DFT results

We ran PBEsol on Au3BiTe4 in No. 139 and found that its calculated electronic band gap is 0.00 eV.
When C2H8N2 in P21/c (at 3 GPa) is calculated with TASK, the calculated electronic band gap is 6.53 eV.
When stannite-type CdCu2GeTe4 (-1.2% biaxial strain in the (001) plane) is calculated with PBEsol, the calculated electronic band gap is 0.00 eV.
When Ba2LaO6Ru in No. 148 (+1.6% uniaxial strain along [1-100]) is calculated with TASK (remark: doubtful: the cells may differ in a second way, such as a distortion that only some of them made, so their differences needn't come from the stated change), the calculated electronic band gap is 1.31 eV.
We ran HSE12s on Cu2GeTe4Zn in No. 42 and found that its calculated electronic band gap is 0.44 eV.
We ran HSE06 on CdPb3Se2Te2 in No. 160 and found that its calculated electronic band gap is 1.03 eV.
We ran DD-RSH-CAM on C7H7BrN2S in No. 2 (at 1 GPa) and found that its calculated electronic band gap is 5.78 eV.
When Br2H2Si in No. 15 is calculated with PBEsol+D3(BJ) (remark: doubtful: it relaxed to a cell whose proportions differ from the given one's by over 8%), the calculated electronic band gap is 4.22 eV.
We ran HSE06 on In2Ir2La in No. 139 and found that its calculated electronic band gap is 0.00 eV.
We ran LDA on MoV2 in No. 194 (on the lattice of Fe2Mo) and found that its calculated electronic band gap is 0.00 eV.
We ran r2SCAN on NbSiV2 in No. 40 (-0.5% biaxial strain in the (100) plane) and found that its calculated electronic band gap is 0.00 eV.
When NbO5V in No. 129 is calculated with evGW@r2SCAN, the calculated electronic band gap is 4.05 eV.
We ran evGW0@r2SCAN on Al8As7Sb in No. 121 and found that its calculated electronic band gap is 2.02 eV.
When Fe3Se in No. 63 is calculated with PBEsol+SOC, the calculated electronic band gap is 0.00 eV.
We ran r2SCAN on Cu2Ni3Sn2 in No. 12 (at 6 GPa) and found that its calculated electronic band gap is 0.00 eV.
When Hf2Mn2N in No. 65 (on the lattice of Hf2Ti2N) is calculated with HSE06, the calculated electronic band gap is 0.00 eV.
When CdRb2SnTe4 in No. 121 is calculated with PBEsol, the calculated electronic band gap is 0.70 eV.
When CeOPPt in No. 129 (at 8 GPa) is calculated with SCAN+rVV10, the calculated electronic band gap is 0.00 eV.
When Pt2RhRu3 in No. 156 is calculated with HSE06, the calculated electronic band gap is 0.00 eV.
When Nb4Zr in No. 12 is calculated with HSE06, the calculated electronic band gap is 0.00 eV.
When Ge2Mn3Zn in No. 191 (on the lattice of Mn3SnGe2) is calculated with HSE06, the calculated electronic band gap is 0.00 eV.
We ran PBEsol+DMFT on Hf3NbO8 in No. 65 (+4.5% uniaxial strain along [010]) and found that its calculated electronic band gap is 0.43 eV.
We ran HSE06 on LaNiO3 in R-3c and found that its calculated electronic band gap is 0.00 eV. Experiment gives LaNiO3 (R-3c) a band gap of 0 eV (a metal, no gap).
We ran HSE06+D3 on C22H12S4 in No. 2 and found that its calculated electronic band gap is 2.34 eV.